Simulation summary

compound	symmetry	system	functional	remark	result	experiment
zinc-blende AlAs	#216	shear strain of +2.4% between the [001] and [110] directions	hybrid DFT (HSE06)	-	calculated energy gap 2.00 eV	unstrained AlAs (cubic, F-43m): band gap = 2.16 eV (indirect)
Ga2Al3As2Sb3	#160	external pressure of 1.5 GPa	DFT (r2SCAN)	-	lowest q = 0 optical phonon frequency ν_opt (minus sign if imaginary) 37.06 cm^-1	-
Cs2K2Mg4SbAs3	#107	(001) biaxial strain, ε = +1.5%	PET-OMAD-S (machine-learned potential)	-	volume per atom 30.4 Å^3/atom	-
BeZnCd2S4	P-42m	-	PBEsol+D3(BJ)	-	bulk elastic modulus 78 GPa	-
KMgCuS2	#13	external pressure of 1.5 GPa	hybrid DFT (HSE06)	-	calculated direct band gap 3.611 eV	-
Cs2Ag2HfSe3S	#1	-	DFT (PBEsol)	-	lowest q = 0 optical phonon frequency ν_opt (minus sign if imaginary) 30.64 cm^-1; mean electronic dielectric constant ε∞ 5.243; mean long-wavelength refractive index 2.290	-
AgCNS	#58	under biaxial strain of +1.5% in the (001) plane, other dimensions fixed	hybrid DFT (HSE06)	without LO-TO splitting	highest phonon wavenumber at q = 0 (without LO–TO splitting) 2257 cm^-1	unstrained AgCNS (C2/c): highest zone-centre phonon = 2150 cm⁻¹ (powder, Raman)
RbH2SI	#51	-	r²SCAN+SOC	-	volume per atom 33.3 Å^3/atom	-
AlLaZnIn2	I-4m2	-	HISS+SOC	-	density of electronic states g(E) within roughly 0.2 eV on either side of the Fermi level 0.221 states/eV per atom	-
V3CrW2	#38	-	DFT (PBEsol)	-	volume per atom 13.5 Å^3/atom	-
In3Al2N2As3	#160	-	DFT (LDA)	doubtful: it includes the strain energy of another functional's geometry	formation energy per atom -0.17 eV per atom	-
IrPtAg2Cu6	#6	-	vdW-DF-cx	doubtful: it includes the strain energy of another functional's geometry	enthalpy of mixing ΔH_mix from the R3m end members PtAgCu3 and IrAgCu3 2.948 meV atom⁻¹	-